First-principles data

SevenNet-l3i5 (machine-learned potential) run on Ge5SSe2Te2 [#1] finished: isotropic shear modulus μ (Hill approximation) = 12.67 GPa, Young's modulus (Voigt–Reuss–Hill average) = 33.02 GPa, maximum phonon frequency at Γ (simulation cell) = 216.4 cm⁻¹, total energy with respect to the Cm configuration with 0% unlike-atom pairs = -2.389 meV per atom, Poisson's ratio (Voigt–Reuss–Hill average) = 0.303, longitudinal wave speed cL in a polycrystal = 2.929 km s⁻¹
MACE-MPA-0 (machine-learned potential) run on Bi2Ni [#157] finished: isotropic shear modulus μ (Hill approximation) = 13.95 GPa, Young's modulus (Voigt–Reuss–Hill average) = 37.82 GPa, elastic stiffness c11 = 76.00 GPa, elastic stiffness c12 = 33.87 GPa, elastic stiffness c13 = 29.84 GPa, elastic stiffness c33 = 58.75 GPa
PET-OMat-S (machine-learned potential) run on CoCuPt2 [#160] finished: isotropic shear modulus μ (Hill approximation) = 80.75 GPa, Young's modulus (Voigt–Reuss–Hill average) = 213.4 GPa, elastic stiffness c11 = 358.5 GPa, elastic stiffness c12 = 146.7 GPa, elastic stiffness c13 = 124.8 GPa, elastic stiffness c33 = 296.8 GPa
MACE-MPA-0 (machine-learned potential) run on Cd2S3SeSn2 [#6] finished: isotropic shear modulus μ (Hill approximation) = 19.18 GPa, Young's modulus (Voigt–Reuss–Hill average) = 51.96 GPa
DFT-r2SCAN run on ordered In0.25Ga0.75N [#156] finished: isotropic shear modulus μ (Hill approximation) = 90.99 GPa, Young's modulus (Voigt–Reuss–Hill average) = 232.9 GPa, elastic stiffness c11 = 303.8 GPa, elastic stiffness c12 = 117.1 GPa, elastic stiffness c13 = 95.90 GPa
DFT-PBEsol run on vacancy-ordered double perovskite cesium hexachlorostannate finished: isotropic shear modulus μ (Hill approximation) = 6.15 GPa, Young's modulus (Voigt–Reuss–Hill average) = 15.57 GPa, elastic stiffness c11 = 17.31 GPa, elastic stiffness c12 = 7.98 GPa, elastic stiffness c44 = 7.40 GPa
DFT-PBE run on AlCu2GaO4 [#164] finished: isotropic shear modulus μ (Hill approximation) = 67.84 GPa, Young's modulus (Voigt–Reuss–Hill average) = 178.2 GPa, elastic stiffness c11 = 250.5 GPa, elastic stiffness c12 = 77.42 GPa, elastic stiffness c13 = 88.43 GPa
PET-OMat-S (machine-learned potential) run on Pb4S7SeZn4 [#8] finished: isotropic shear modulus μ (Hill approximation) = 16.16 GPa, Young's modulus (Voigt–Reuss–Hill average) = 43.10 GPa, Poisson's ratio (Voigt–Reuss–Hill average) = 0.334, longitudinal wave speed cL in a polycrystal = 3.346 km s⁻¹, aggregate shear-wave velocity VS = 1.671 km s⁻¹, ΘD (elastic) = 190.9 K
PET-OMAD-S+D3(BJ) (machine-learned potential) run on wurtzite LiBr [P63mc] finished: isotropic shear modulus μ (Hill approximation) = 4.83 GPa, Young's modulus (Voigt–Reuss–Hill average) = 13.55 GPa, total energy with respect to the NaCl-type structure = 56.74 meV per atom, Poisson's ratio (Voigt–Reuss–Hill average) = 0.403, longitudinal wave speed cL in a polycrystal = 3.090 km s⁻¹, aggregate shear-wave velocity VS = 1.246 km s⁻¹; vs lab value: LiBr (Fm-3m): transverse speed of sound = 2.07 km/s (at 298 K); LiBr (NaCl structure, Fm-3m): Young's modulus = 37.67 GPa (polycrystal, 298 K, Voigt-Reuss-Hill average of single-crystal constants, from single-crystal elastic constants); LiBr (rock salt, Fm-3m): shear modulus = 14.7 GPa (300 K, Hill average of single-crystal elastic constants, ultrasonic pulse), Poisson's ratio = 0.253 (295 K, Hill average of single-crystal elastic constants, ultrasonic pulse), longitudinal speed of sound = 3.624 km/s (295 K, Hill average of single-crystal elastic constants, ultrasonic pulse)
r2SCAN+D3(BJ) run on rock-salt SrTe [Fm-3m] finished: isotropic shear modulus μ (Hill approximation) = 23.30 GPa, Young's modulus (Voigt–Reuss–Hill average) = 57.61 GPa, elastic stiffness c11 = 88.49 GPa, elastic stiffness c12 = 10.40 GPa, elastic stiffness c44 = 16.27 GPa
DFT-PBEsol run on OsSeTe [#31] finished: isotropic shear modulus μ (Hill approximation) = 86.82 GPa, Young's modulus (Voigt–Reuss–Hill average) = 217.2 GPa, Poisson's ratio (Voigt–Reuss–Hill average) = 0.251, longitudinal wave speed cL in a polycrystal = 4.934 km s⁻¹, aggregate shear-wave velocity VS = 2.845 km s⁻¹
PET-OMAD-S (machine-learned potential) run on Ge3Si2Sn [#156] finished: isotropic shear modulus μ (Hill approximation) = 33.75 GPa, Young's modulus (Voigt–Reuss–Hill average) = 86.08 GPa, elastic stiffness c11 = 113.7 GPa, elastic stiffness c12 = 38.58 GPa, elastic stiffness c13 = 36.00 GPa, elastic stiffness c33 = 125.8 GPa
rVV10 run on ordered In0.5Al0.5P [#115], on the lattice of GaAlP2 finished: isotropic shear modulus μ (Hill approximation) = 35.94 GPa, Young's modulus (Voigt–Reuss–Hill average) = 97.45 GPa, elastic stiffness c11 = 172.9 GPa, elastic stiffness c12 = 70.36 GPa, elastic stiffness c13 = 97.64 GPa
MACE-MPA-0+D3(BJ) (machine-learned potential) run on rock salt magnesium telluride finished: isotropic shear modulus μ (Hill approximation) = 26.87 GPa, Young's modulus (Voigt–Reuss–Hill average) = 67.62 GPa, Poisson's ratio (Voigt–Reuss–Hill average) = 0.258, longitudinal wave speed cL in a polycrystal = 4.073 km s⁻¹, aggregate shear-wave velocity VS = 2.326 km s⁻¹, ΘD (elastic) = 261.8 K
DFT-PBEsol run on ordered Ge0.5Si0.5O2 [#216] finished: isotropic shear modulus μ (Hill approximation) = 41.03 GPa, Young's modulus (Voigt–Reuss–Hill average) = 111.5 GPa, elastic stiffness c11 = 159.6 GPa, elastic stiffness c12 = 117.5 GPa, elastic stiffness c44 = 63.94 GPa
GFN1-xTB (tight binding) run on AlAs2In2P5 [#160] finished: isotropic shear modulus μ (Hill approximation) = 17.24 GPa, Young's modulus (Voigt–Reuss–Hill average) = 46.25 GPa, elastic stiffness c11 = 107.8 GPa, elastic stiffness c12 = 84.19 GPa, elastic stiffness c13 = 11.28 GPa, elastic stiffness c33 = 61.26 GPa
optB88-vdW run on boron nitride (BN) [#187] finished: isotropic shear modulus μ (Hill approximation) = 96.62 GPa, Young's modulus (Voigt–Reuss–Hill average) = 236.2 GPa, elastic stiffness c11 = 890.5 GPa, elastic stiffness c12 = 198.2 GPa, elastic stiffness c13 = -0.38 GPa; vs lab value: BN (cubic, F-43m): shear modulus = 409 GPa; BN (hexagonal, P63/mmc): Young's modulus = 33.78 GPa (ceramic, 298 K, hot-pressed, perpendicular to pressing)
DFT-PBEsol run on CuAu-ordered In0.5Ga0.5P [#115] finished: isotropic shear modulus μ (Hill approximation) = 40.36 GPa, Young's modulus (Voigt–Reuss–Hill average) = 102.6 GPa, elastic stiffness c11 = 135.6 GPa, elastic stiffness c12 = 30.55 GPa, elastic stiffness c13 = 56.68 GPa
PET-OMat-S (machine-learned potential) run on ordered Hf0.5Zr1.5Cu [#10] finished: isotropic shear modulus μ (Hill approximation) = 43.91 GPa, Young's modulus (Voigt–Reuss–Hill average) = 115.6 GPa, Poisson's ratio (Voigt–Reuss–Hill average) = 0.316, longitudinal wave speed cL in a polycrystal = 4.426 km s⁻¹, aggregate shear-wave velocity VS = 2.296 km s⁻¹, ΘD (elastic) = 285.5 K
MACE-MPA-0 (machine-learned potential) run on CHf4S5Zr2 [#8] (remark: doubtful: this method may have relaxed the cell to another structure than the given one) finished: isotropic shear modulus μ (Hill approximation) = 58.50 GPa, Young's modulus (Voigt–Reuss–Hill average) = 150.2 GPa
SevenNet-0+D3(BJ) (machine-learned potential) run on Al4Se3S [P3m1] finished: isotropic shear modulus μ (Hill approximation) = 12.75 GPa, Young's modulus (Voigt–Reuss–Hill average) = 32.43 GPa, elastic stiffness c11 = 69.10 GPa, elastic stiffness c12 = 24.44 GPa, elastic stiffness c13 = 3.49 GPa, elastic stiffness c33 = 33.75 GPa
SevenNet-0 (machine-learned potential) run on tellurium (Te) [#51] (remark: doubtful: it relaxed to a cell whose proportions differ from the given one's by over 8%) finished: isotropic shear modulus μ (Hill approximation) = 6.40 GPa, Young's modulus (Voigt–Reuss–Hill average) = 18.40 GPa, Poisson's ratio (Voigt–Reuss–Hill average) = 0.438, longitudinal wave speed cL in a polycrystal = 2.983 km s⁻¹, aggregate shear-wave velocity VS = 0.995 km s⁻¹, ΘD (elastic) = 105.3 K; vs lab value: Te (A8, P3121): shear modulus = 16.7 GPa; Te (P3121): Young's modulus = 41.2 GPa (291 K); Te (P3221): transverse speed of sound = 1.41 km/s (polycrystal, 98% dense, ultrasonic pulse-echo); Te (hexagonal, P3121): Poisson's ratio = 0.33, longitudinal speed of sound = 2610 m/s (293 K); Te (trigonal, P3121): Debye temperature = 153 K
MACE-MPA-0 (machine-learned potential) run on GeO6SnZn2 [#146] finished: isotropic shear modulus μ (Hill approximation) = 40.52 GPa, Young's modulus (Voigt–Reuss–Hill average) = 111.4 GPa, elastic stiffness c11 = 282.5 GPa, elastic stiffness c12 = 135.5 GPa, elastic stiffness c13 = 78.36 GPa, elastic stiffness c33 = 214.7 GPa
MACE-MPA-0 (machine-learned potential) run on LaGa2 [P6/mmm], on the lattice of YGa2 finished: isotropic shear modulus μ (Hill approximation) = 44.53 GPa, Young's modulus (Voigt–Reuss–Hill average) = 114.2 GPa, elastic stiffness c11 = 196.3 GPa, elastic stiffness c12 = 59.64 GPa, elastic stiffness c13 = 80.36 GPa, elastic stiffness c33 = 75.10 GPa
PET-OMat-S (machine-learned potential) run on C4Cr3Ni [#47] finished: isotropic shear modulus μ (Hill approximation) = 117.4 GPa, Young's modulus (Voigt–Reuss–Hill average) = 309.5 GPa, Poisson's ratio (Voigt–Reuss–Hill average) = 0.318, longitudinal wave speed cL in a polycrystal = 8.251 km s⁻¹, aggregate shear-wave velocity VS = 4.262 km s⁻¹, ΘD (elastic) = 697.9 K
MACE-MPA-0 (machine-learned potential) run on silicon carbide (SiC) [#216], on the lattice of GeC finished: isotropic shear modulus μ (Hill approximation) = 129.8 GPa, Young's modulus (Voigt–Reuss–Hill average) = 270.8 GPa, elastic stiffness c11 = 224.9 GPa, elastic stiffness c12 = 35.85 GPa, elastic stiffness c44 = 160.4 GPa, Poisson's ratio (Voigt–Reuss–Hill average) = 0.043; vs lab value: unstrained SiC (F-43m): C11 = 395 GPa; unstrained SiC (cubic, F-43m): C12 = 142 GPa, C44 = 256 GPa; unstrained SiC (β (3C), F-43m): Young's modulus = 480 GPa (single crystal, whiskers, along whisker axis); unstrained SiC (β, F-43m): shear modulus = 186 GPa, Poisson's ratio = 0.17
MACE-MPA-0 (machine-learned potential) run on LiAgGa2 [P2/m] finished: isotropic shear modulus μ (Hill approximation) = 17.09 GPa, Young's modulus (Voigt–Reuss–Hill average) = 45.96 GPa, Poisson's ratio (Voigt–Reuss–Hill average) = 0.345, longitudinal wave speed cL in a polycrystal = 3.356 km s⁻¹, aggregate shear-wave velocity VS = 1.632 km s⁻¹, ΘD (elastic) = 214.6 K
DFT-PBEsol run on AsKNa2O4 [#121] finished: isotropic shear modulus μ (Hill approximation) = 20.49 GPa, Young's modulus (Voigt–Reuss–Hill average) = 53.06 GPa, elastic stiffness c11 = 100.4 GPa, elastic stiffness c12 = 22.37 GPa, elastic stiffness c13 = 33.61 GPa
PET-OMat-S (machine-learned potential) run on GaN2Y [#160] finished: isotropic shear modulus μ (Hill approximation) = 32.06 GPa, Young's modulus (Voigt–Reuss–Hill average) = 87.90 GPa, elastic stiffness c11 = 159.1 GPa, elastic stiffness c12 = 71.61 GPa, elastic stiffness c13 = 92.28 GPa, elastic stiffness c33 = 209.4 GPa
DFT-r2SCAN run on Hg4SSe2Te [P3m1] finished: isotropic shear modulus μ (Hill approximation) = 13.21 GPa, Young's modulus (Voigt–Reuss–Hill average) = 36.32 GPa, elastic stiffness c11 = 65.72 GPa, elastic stiffness c12 = 41.92 GPa, elastic stiffness c13 = 34.39 GPa, elastic stiffness c33 = 80.49 GPa
PET-OMat-S (machine-learned potential) run on tin (Sn) [#225] finished: isotropic shear modulus μ (Hill approximation) = 7.53 GPa, Young's modulus (Voigt–Reuss–Hill average) = 21.45 GPa, elastic stiffness c11 = 51.77 GPa, elastic stiffness c12 = 44.04 GPa, elastic stiffness c44 = 11.76 GPa; vs lab value: Sn (tetragonal, I41/amd): shear modulus = 18 GPa (298 K); Sn (β, I41/amd): Young's modulus = 50 GPa (298 K)
PET-MAD-S 1.6 (machine-learned potential) run on CsF6GeNa [#216] finished: isotropic shear modulus μ (Hill approximation) = 11.00 GPa, Young's modulus (Voigt–Reuss–Hill average) = 29.34 GPa, elastic stiffness c11 = 38.37 GPa, elastic stiffness c12 = 24.83 GPa, elastic stiffness c44 = 15.23 GPa